Calculated properties

1. bismuth copper oxytelluride (P4/nmm, No. 129): GW (G0W0@HSE06) calculated bandgap energy 0.56 eV; vs experiment: optical gap = 0.4 eV (optical absorption)
2. Rb3CuCd2Cl9 (P-3m1, No. 164): hybrid DFT (HSE06) calculated bandgap energy 1.46 eV
3. tetragonal Ru2Ge3, r2SCAN-optimized structure: G0W0@r2SCAN calculated bandgap energy 0.61 eV; vs experiment: band gap = 0.34 eV (high-temperature, thermal gap)
4. Cs6I2Br3 (C2/m): hybrid DFT (HSE06) calculated bandgap energy 0.49 eV
5. copper diphosphide (P21/c, No. 14), r2SCAN-optimized structure: G0W0@PBE calculated bandgap energy 1.37 eV; vs experiment: band gap = 1.51 eV (optical absorption edge at room temperature)
6. TiGe2O6 (C2/c, No. 15): GW (G0W0@r2SCAN) calculated bandgap energy 5.82 eV
7. skutterudite CoAs3 (Im-3), on the r2SCAN structure: G0W0@r2SCAN calculated bandgap energy 0.34 eV; vs experiment: band gap = 0.18 eV (polycrystal, approximate, thermal activation, hot-pressed, Hall coefficient vs temperature)
8. Na2CrUS4 (P2/m, No. 10): hybrid DFT (HSE06) calculated bandgap energy 1.47 eV
9. lithium iridate (P-1, No. 2): hybrid DFT (HSE06) calculated bandgap energy 1.59 eV; vs experiment: Li2IrO3 (C2/m): band gap = 0.34 eV (optical conductivity onset)
10. Ca3UPu2N6 (C2/m, No. 12): hybrid DFT (HSE06) calculated bandgap energy 0.83 eV
11. Sr3PaO6 (R-3, No. 148): hybrid DFT (HSE06) calculated bandgap energy 0.45 eV
12. calcite-type vanadium borate: GW (G0W0@r2SCAN) calculated bandgap energy 1.39 eV
13. Cu2GaAlS4 (I-4): GW (G0W0@r2SCAN) calculated bandgap energy 2.69 eV
14. CaRhF6 (R-3, No. 148): GW (G0W0@r2SCAN) calculated bandgap energy 2.36 eV
15. pseudobrookite-type magnesium dititanate, r2SCAN-optimized structure: r2SCAN+DMFT at 600 K, paramagnetic calculated bandgap energy 4.80 eV; vs experiment: band gap = 3.4 eV (pseudobrookite)
16. Tl3PbPu2S6 (C2/m, No. 12): hybrid DFT (HSE06) calculated bandgap energy 0.98 eV